DFT results

compound; symmetry; case; functional; remark; result; lab value
CsRbO2; Imm2; -; MS2; -; electron band mass 0.62 m0; -
HfZrP2Cl2; -; sheet; HSE06@PBE; doubtful: the step to a band edge, which was taken from another method's bands, may not hold here; E_vac − E_VBM 6.20 eV; -
TaMo2ReS8; Imm2; -; PBE+D3(BJ); -; E_form -1.01 eV atom⁻¹; -
chalcopyrite CuAlSe2; I-42d; -; DFT-PBEsol; -; theoretical energy gap 0.74 eV; band gap = 2.67 eV (direct)
BiSbSe2Te; R3m, #160; 2D form, 2 layers; PBE+D3; -; theoretical energy gap 0.56 eV; bulk BiSbSe2Te (alloy, R-3m): band gap = 0.26 eV (5 K, onset of infrared transmittance)
CsCl-type YRh; -; (110) surface, 7.2 Å film; DFT-PBE; -; theoretical energy gap 0.00 eV; -
rock-salt GaN; Fm-3m; (001) surface, 8.4 Å film; DFT-PBEsol; -; E_vac − E_VBM 4.73 eV; "GaN (P63mc): ionisation energy = 7.5 eV (p-type; sum of electron affinity and band gap)"
Te2Se; C2, #5; -; r2SCAN+D3(BJ); -; volume 31.2 Å³ per atom; -